First-principles data

WTiSSe3 (C2/m), at 0.5 GPa | GFN1-xTB (tight binding) | DOS near EF (about ±0.4 eV) 0.769 states/eV per atom
LiAgCu4Ga2S8 (#38), under 15 GPa | optB88-vdW | DOS near EF (about ±0.4 eV) 0.508 states/eV per atom
Hf2TiIrO8 (hafnium titanium iridium oxide) (#12), under biaxial strain of -1.5% in the (001) plane | PBEsol | DOS near EF (about ±0.4 eV) 0.384 states/eV per atom | spin polarisation near the Fermi level -30.44 % | maximum local spin moment 0.569 Bohr magnetons | strain energy 4.634 meV per atom | average of the two in-plane principal stresses (tension taken as positive) -4.057 GPa
intermetallic IrNi3Ru6Al2 (#156) | r2SCAN | DOS near EF (about ±0.4 eV) 1.185 states/eV per atom
intermetallic Ti5Al3 (#140) | GAM (remark: doubtful: the average over energy may be far from the value at the Fermi level itself, and can even change the other way) | DOS near EF (about ±0.4 eV) 1.192 states/eV per atom
cubic ScB12 | PBEsol+D3(BJ)-ATM | DOS near EF (about ±0.4 eV) 0.079 states/eV per atom
Sr3Cu2Fe2O5Se2 (#139) | r2SCAN | DOS near EF (about ±0.4 eV) 0.245 states/eV per atom | spin polarisation near the Fermi level -42.32 % | maximum local spin moment 3.935 Bohr magnetons; vs lab value: ordered moment 3.6 μB (for Fe, 2 K, neutron powder diffraction)
intermetallic Nb6Fe7 (#166), under 8 GPa | PBEsol | DOS near EF (about ±0.4 eV) 1.195 states/eV per atom | spin polarisation near the Fermi level -7.51 % | maximum local spin moment 1.068 Bohr magnetons